First-principles data

Q: What does r2SCAN+U give for La2MnFeO6 [P21/c]?
A: The atomic volume is 12.2 Å^3/atom.

Q: What does r2SCAN+rVV10 give for trigonal AuScP2Se6 [P-31c, no. 163]?
A: The atomic volume is 24.1 Å^3/atom.

Task: estimate the DFT-PBE result for TaNi4 [I4/m].
Answer: atomic volume 12.1 Å^3/atom

Task: estimate the DFT-PBE result for Na2Zn2O3 [P21/c].
Answer: atomic volume 13.3 Å^3/atom
As measured, it has a volume of 12.91 Å³/atom (diffraction).